First-principles data

orthorhombic MnTlF5 in Pnma was studied in PBE+U, where its maximum local spin moment equals 4.630 μB.
monoclinic NiP2SnSe6 in C2 was studied in rev-vdW-DF2, where its maximum local spin moment equals 1.010 μB.
Measurements on Pb2FeTaO6 (alloy, R3m) find an ordered moment of 3.08 μB (for Fe, 10 K, neutron powder diffraction). Within r2SCAN meta-GGA, cubic Pb2FeTaO6 in Fm-3m is found to have a maximum local spin moment of 4.150 μB.
tetragonal KNaFeF4 in I4mm (at p = 6 GPa) was studied in vdW-DF2, where its maximum local spin moment equals 3.495 μB.
Within PBEsol+U, rhombohedral AgCrSSe in R3m (ε_[0001] = +1.5%, uniaxial) is found to have a maximum local spin moment of 3.049 μB.
tetragonal EuRu2GaAs in I4mm ((001) biaxial strain, ε = -0.75%) was studied in DFT (PBE), where its maximum local spin moment equals 6.472 μB, its E_strained − E_unstrained equals 1.153 meV atom⁻¹ and its half-trace of the in-plane stress tensor (compression negative) equals -1.050 GPa.
Within PBE+U, tetragonal GdOs4Sn6 in I-42m is found to have a maximum local spin moment of 6.910 μB.
Within r2SCAN meta-GGA, monoclinic Mn9Ni3O16 in C2 is found to have a maximum local spin moment of 4.420 μB.
Within HSE06 hybrid DFT, tetragonal CaRuO2Se in P4/mmm (at p = 15 GPa) (remark: doubtful) is found to have a maximum local spin moment of 0.866 μB.
Within DFT (PBE), monoclinic NbVSi4 in P2 is found to have a maximum local spin moment of 0.000 μB.
monoclinic Co2RhO4 in Cm was studied in PBE+U, where its maximum local spin moment equals 2.580 μB.
orthorhombic Mn4SeTe3 in Pmm2 was studied in rev-vdW-DF2, where its maximum local spin moment equals 3.567 μB.
orthorhombic K2CoSe2 in Ibam (AFM, alternating (001) planes) was studied in DFT (PBEsol), where its maximum local spin moment equals 1.784 μB and its total energy with respect to the ferromagnetically initialised solution equals -51.72 meV per Co atom.
monoclinic VP2O7 in P2_1 ((100) biaxial strain, ε = -2.4%) was studied in DFT (PBE), where its maximum local spin moment equals 0.780 μB, its E_strained − E_unstrained equals 7.822 meV atom⁻¹ and its half-trace of the in-plane stress tensor (compression negative) equals -3.992 GPa.
orthorhombic Rb4Mg3NiF12 in Cmmm was studied in r2SCAN meta-GGA, where its maximum local spin moment equals 1.780 μB.
MnNiP2S6 in C2 (-3.6% biaxial strain in the (001) plane) was studied in PBE0, where its maximum local spin moment equals 4.286 μB.
Within PBE+U, BaSrCr4O8 in Immm is found to have a maximum local spin moment of 2.860 μB.
Mn2Co2N in Cmmm (+1.5% shear strain between [010] and [100]) was studied in DFT (PBE), where its maximum local spin moment equals 2.450 μB.
InMnHfF7 in Cmcm was studied in PBE+U, where its maximum local spin moment equals 4.700 μB.
A two-dimensional crystal of GeCrTe3 was studied in HSE06 hybrid DFT, where its maximum local spin moment equals 3.287 μB.
A two-dimensional crystal of FeI2 was studied in HSE06 hybrid DFT, where its maximum local spin moment equals 3.610 μB.
Hf2V3Si in P63/mmc was studied in DFT (PBE), where its maximum local spin moment equals 0.000 μB.
tetragonal Rb5Fe3O6 in I-42d was studied in r2SCAN meta-GGA, where its maximum local spin moment equals 3.840 μB.
CsNa2Ni2F7 in I4/mmm was studied in PBE+U, where its maximum local spin moment equals 1.820 μB.
Rb2In2V2O7 in P-31m was studied in PBE+U, where its maximum local spin moment equals 1.890 μB.
Within r2SCAN meta-GGA, orthorhombic Rb2Li3NiO4 in Ibam is found to have a maximum local spin moment of 1.850 μB.
Within HSE03, tetragonal FeZnO2 in P4mm is found to have a maximum local spin moment of 3.370 μB.
Within r2SCAN meta-GGA, orthorhombic CdCoTi2O6 in Pmc2_1 is found to have a maximum local spin moment of 2.670 μB.
Within HSE06 hybrid DFT, rhombohedral CrNbN2 in R-3m is found to have a maximum local spin moment of 2.289 μB.
In experiments on NiCO3 (R-3c), the ordered moment is 1.9 μB (for Ni, at 4.5 K, by neutron diffraction, on a powder). Within WC, rhombohedral NiCO3 in R-3c is found to have a maximum local spin moment of 1.544 μB.
When unstrained BiCrO3 (monoclinic distorted perovskite, C2/c) is measured, the ordered moment is 2.55 μB (powder, for Cr, neutron diffraction). Within DFT (PBEsol), rhombohedral BiCrO3 in R32 (ε_[0001] = -1%, uniaxial) is found to have a maximum local spin moment of 2.376 μB, an E_strained − E_unstrained of 0.302 meV atom⁻¹ and a σ (uniaxial, tension positive) of -0.610 GPa.
cubic Co3Cr4O6F6 in I-43m was studied in PBE+U, where its maximum local spin moment equals 3.110 μB.